First-principles data

crystal; symmetry; case; method; remark; result; expt.
Fe₅Al₆; C2/m, No. 12; Mn(Fe) (8-fold site), 1 out of 15; PBEsol; -; "density of states within about 0.4 eV of the Fermi level 0.928 states/eV per atom; spin polarisation near the Fermi level -44.03 %; net spin moment of the cell 12.24 μB; largest spin moment on one atom 2.386 μB"; -
La₂Ni₃Ga₂; P2₁/m, No. 11; -; MS-PBEl; -; density of states within about 0.4 eV of the Fermi level 0.667 states/eV per atom; -
SrAg₉Zn₃; P1̄, No. 2; Srᵢ⁰, periodic cell with 26 atoms; HSE06; -; density of states within about 0.4 eV of the Fermi level 0.282 states/eV per atom; -
Fe₆AlSn; P4/mmm, No. 123; Bᵢ⁰, periodic cell with 32 atoms; r2SCAN; -; "density of states within about 0.4 eV of the Fermi level 0.679 states/eV per atom; spin polarisation near the Fermi level -46.92 %; net spin moment of the cell 54.37 μB; largest spin moment on one atom 2.698 μB"; -
Ba2Ga3Al; Fmmm; La substituting for Ba (next to 4 Al and 8 Ga), 1 in 8; PBEsol; -; density of states within about 0.4 eV of the Fermi level 0.688 states/eV per atom; -
Ti₄Ir₃; P6₃/m, No. 176; -; optB88-vdW; -; density of states within about 0.4 eV of the Fermi level 0.695 states/eV per atom; -
Sr₆Mg₂N; Fm3̄m, No. 225; Srᵢ⁰, periodic cell with 36 atoms; HSEsol; -; density of states within about 0.4 eV of the Fermi level 0.751 states/eV per atom; -
SnGe₃Si₁₀; R3m, No. 160; C(Si) (site 7 of 10), 1 out of 30; r2SCAN+SOC; -; density of states within about 0.4 eV of the Fermi level 0.083 states/eV per atom; -
MnZnFe₄O₈; F4̄3m, No. 216; -; LDA; -; "density of states within about 0.4 eV of the Fermi level 0.953 states/eV per atom; spin polarisation near the Fermi level -63.96 %; largest spin moment on one atom 3.954 μB"; -
YSc₃Al₄; Im3̄m, No. 229; -; HSE06; -; "density of states within about 0.4 eV of the Fermi level 0.332 states/eV per atom; energy of mixing from YAl and ScAl in the Pm-3m structure 31.02 meV/atom"; -
Ti₂NiPtAl₁₀; I4/mmm, No. 139; -; PBEsol; -; "density of states within about 0.4 eV of the Fermi level 0.500 states/eV per atom; shear modulus (Hill average) 59.56 GPa; Young's modulus (Hill average) 153.2 GPa; highest zone-centre vibration of the computed cell 398.4 cm⁻¹; energy of mixing from TiNiAl5 and TiPtAl5 in the P4/mmm structure 1.389 meV/atom; Poisson's ratio (Hill average) 0.286"; -
Sn₃PbSi₂; I4̄m2, No. 119; -; SOGGA; -; density of states within about 0.4 eV of the Fermi level 0.146 states/eV per atom; -
CoPd; P6̄m2, No. 187; -; HSE06; doubtful: the run may have ended in a false, metastable or unconverged electronic or spin state; "density of states within about 0.4 eV of the Fermi level 0.422 states/eV per atom; spin polarisation near the Fermi level -46.03 %; largest spin moment on one atom 2.373 μB"; Co0.5Pd0.5 (alloy, Fm-3m): ordered moment 1.97 μB (for Co, magnetic diffuse neutron scattering)
TaS₂; R3̄m, No. 166; Li(Ta), 1 out of 8; LDA; doubtful; density of states within about 0.4 eV of the Fermi level 0.356 states/eV per atom; -
MgTi₂Rh₃; P4/mmm, No. 123; Rh(Ti)⁰, periodic cell with 24 atoms; HSE03; -; density of states within about 0.4 eV of the Fermi level 0.465 states/eV per atom; -
ZrSi2; C2/c; Pb substituting for Si (next to 4 Si and 4 Zr), 1 in 20; OFR2; -; density of states within about 0.4 eV of the Fermi level 0.283 states/eV per atom; -
NbMnPt₁₄; P4/mmm, No. 123; -; mBEEF; -; "density of states within about 0.4 eV of the Fermi level 0.990 states/eV per atom; spin polarisation near the Fermi level 6.43 %; largest spin moment on one atom 4.124 μB"; -
Ta₂W₂S₇Te; P1, No. 1; V(W)⁰ (6-fold site), periodic cell with 24 atoms; HSE06+D3(BJ); doubtful: the cell, or its vacuum, may be too small for this result; density of states within about 0.4 eV of the Fermi level 0.213 states/eV per atom; -
La₃PAs₂; Immm, No. 71; -; PBEsol; -; density of states within about 0.4 eV of the Fermi level 0.182 states/eV per atom; -
WSiC2; R3m; neutral W vacancy, 28-atom cell; r2SCAN; -; density of states within about 0.4 eV of the Fermi level 0.338 states/eV per atom; -
HfW₃Mo₄N₈; Pm, No. 6; C(N) (site 2 of 8), 1 out of 16; HSE06; -; density of states within about 0.4 eV of the Fermi level 0.262 states/eV per atom; -
CaY₆Se₈; Fm3̄m, No. 225; S(Se) (5-fold site), 12.5% S doping; HSE06; -; density of states within about 0.4 eV of the Fermi level 0.219 states/eV per atom; -
Mg₄ZrNb₃N₈; R3̄m, No. 166; Nᵢ⁰, periodic cell with 32 atoms; r2SCAN+SOC; -; density of states within about 0.4 eV of the Fermi level 0.259 states/eV per atom; -
Pt₁₂HfIn₇; P3m1, No. 156; middle impurity pair; r2SCAN-L; -; density of states within about 0.4 eV of the Fermi level 0.251 states/eV per atom; -
RhCo; P3m1, No. 156; -; LDA; -; "density of states within about 0.4 eV of the Fermi level 1.362 states/eV per atom; spin polarisation near the Fermi level -10.55 %; largest spin moment on one atom 1.786 μB"; -
SrPd₄Ag; F4̄3m, No. 216; -; HSE06; -; "density of states within about 0.4 eV of the Fermi level 0.480 states/eV per atom; shear modulus (Hill average) 29.96 GPa; Young's modulus (Hill average) 81.69 GPa; elastic constant C11 137.1 GPa; elastic constant C12 80.81 GPa; elastic constant C44 31.25 GPa"; -
Li₃SrNb₄O₁₂; Im3̄, No. 204; N(O), 1 out of 24; vdW-DF-cx; -; density of states within about 0.4 eV of the Fermi level 0.108 states/eV per atom; -
FePt₃; P4/mmm, No. 123; Re(Fe), 1 out of 8; PBEsol; -; "density of states within about 0.4 eV of the Fermi level 0.981 states/eV per atom; spin polarisation near the Fermi level -6.51 %; net spin moment of the cell 4.602 μB; largest spin moment on one atom 3.318 μB"; -
A15 V₃Ir; Pm3̄n, No. 223; W(Ir), 1 out of 8; r2SCAN+SOC; -; density of states within about 0.4 eV of the Fermi level 0.706 states/eV per atom; -
CrRh₂Se₄; P1̄, No. 2; Ir(Rh), 1 out of 8; MS-B86bl; -; "density of states within about 0.4 eV of the Fermi level 0.352 states/eV per atom; net spin moment of the cell 0.038 μB; largest spin moment on one atom 3.367 μB"; -
RuRhTe4; P21/c; -; PBEsol; -; "density of states within about 0.4 eV of the Fermi level 0.509 states/eV per atom; shear modulus (Hill average) 70.04 GPa; Young's modulus (Hill average) 176.1 GPa; Poisson's ratio (Hill average) 0.257; longitudinal speed of sound in a polycrystal 4.864 km/s; transverse speed of sound in a polycrystal 2.782 km/s"; -
Y₈Si₅As; I4̄, No. 82; V(Y)⁰ (site 1 of 2), periodic cell with 28 atoms; HSE06; -; density of states within about 0.4 eV of the Fermi level 0.242 states/eV per atom; -